Calculated properties

[revTPSS] B1 CdSe: volume = 22.9 A^3/atom [experimental value: CdSe (P63mc): volume = 28.05 Å³/atom (diffraction)]
[PET-OMat-S (machine-learned potential)] cristobalite-type BAsO4: volume = 12.0 A^3/atom [experimental value: volume = 11.26 Å³/atom (diffraction)]
[DFT (PBEsol)] As2 Mg2 Sr1 (P-3m1): volume = 24.6 A^3/atom
[PET-OMAD-S (machine-learned potential)] CuS2 (Pa-3): volume = 15.5 A^3/atom [experimental value: volume = 16.17 Å³/atom (diffraction)]